formula, space group, case, theory, atomic volume [Å^3/atom], experiment
anatase HfO₂, I4₁/amd, -, vdW-DF-cx, 14.0, HfO2 (P21/c): volume 11.53 Å³/atom (diffraction)
YNi₂B₂C, I4/mmm, -, GGA-PBE, 10.9, -
ordered ZnS₀.₅Te₀.₅, R3m, -1% axial strain in the [0001] direction, Stillinger-Weber (force field), 24.1, -
Ca₂Ge, Fm3̄m, -, GGA-PBEsol, 30.0, Ca2Ge (P63mc): volume 31.39 Å³/atom (diffraction)